Calculated properties

| crystal | theory | V/N [Å³ per atom] | experimental value |
|---|---|---|---|
| rutile WO2 | r2SCAN | 11.0 | WO2 (P21/c): volume = 11.09 Å³/atom (diffraction) |